DFT results

| formula | symmetry | system | functional | remark | result | measured |
|---|---|---|---|---|---|---|
| Ag2HgSn | F-43m | - | DFT (PBE) | - | calculated energy band gap 0.00 eV | - |
| Co3IrRu2Ta2 | C2/m | +0.75% biaxial strain in the (001) plane | DFT (PBEsol) | - | near-Fermi-level density of states (DOS, window half-width ≈ 0.2 eV) 0.997 states/eV per atom; strain energy per atom 2.770 meV atom⁻¹; average in-plane normal stress (+ tensile, − compressive) 4.527 GPa | - |
| MgSO4 | Cmcm | -0.75% uniaxial strain along [010] | SCAN | - | me* 0.49 m0 | - |
| rutile iron difluoride | - | - | PET-OMat-S (machine-learned potential) | - | average volume per atom 12.8 Å³/atom | volume 12.16 Å³/atom (diffraction) |
| Ga3Mn2Er2 | Pnma | - | DFT (PBE) | - | unit-cell parameter a 18.37 angstrom; lattice parameter b 4.189 angstrom; lattice parameter c 6.852 angstrom | - |
| In2SrP2 | P6_3/mmc | +1.5% uniaxial strain along [0001] | DFT (PBE) | - | me* 0.07 m0 | - |
| ordered Hf0.75Zr0.25O2 | P-4m2 | +1.5% uniaxial strain along [100] | DFT (PBE) | - | calculated lowest direct band-gap energy E_dir 4.286 eV | - |
| Al2YLaO6 | P4/mmm | +1.6% uniaxial strain along [001] | DFT (PBEsol) | - | mean ε_trans -0.385 % | - |
| rocksalt lithium chloride | Fm-3m | -1% biaxial strain in the (001) plane | r2SCAN meta-GGA | - | calculated energy band gap 7.34 eV | unstrained LiCl (Fm-3m): band gap 9.33 eV |
| Ge9Si5 | R3m | +0.8% biaxial strain in the (0001) plane | Tersoff (force field) | - | average volume per atom 21.9 Å³/atom | - |
| AlGa5N5P | P3m1 | at 16 GPa | DFT (PBEsol) | - | unit-cell parameter a 3.164 angstrom; lattice parameter c 15.81 angstrom; theoretical density 5.773 g cm⁻³; mean NN distance 1.921 angstrom; shortest P–neighbor distance in the first coordination shell 2.168 angstrom; longest P bond length in the first coordination shell 2.265 angstrom | - |
| KScSn2O6 | Amm2 | - | MACE-MPA-0 (machine-learned potential) | - | lowest optical-branch frequency at the BZ center (negative for an imaginary mode) 57.39 cm⁻¹ | - |
| SnHfO4 | P2/c | - | r2SCAN meta-GGA | - | calculated lowest direct band-gap energy E_dir 4.204 eV | - |
| B2 CoFe | Pm-3m | - | DFT (PBEsol) | doubtful: the cells may differ in a second way, such as a distortion that only some of them made, so their differences needn't come from the stated change | net magnetic moment μ 2.25 Bohr magnetons per atom | saturation moment per atom 2.35 μB (CsCl type (B2), atomically ordered) |
| Cd4GeSiO8 | P3m1 | - | DFT (PBEsol) | - | theoretical density 5.940 g cm⁻³; mean NN distance 1.882 angstrom; unit-cell parameter a 6.448 angstrom; lattice parameter c 5.267 angstrom; Cd-site bond length averaged over the 6 nearest neighbours 2.333 angstrom | - |
| ordered ScIn0.5Ga0.5Se3 | R3 | - | r2SCAN meta-GGA | - | formation energy -1.22 eV/atom | - |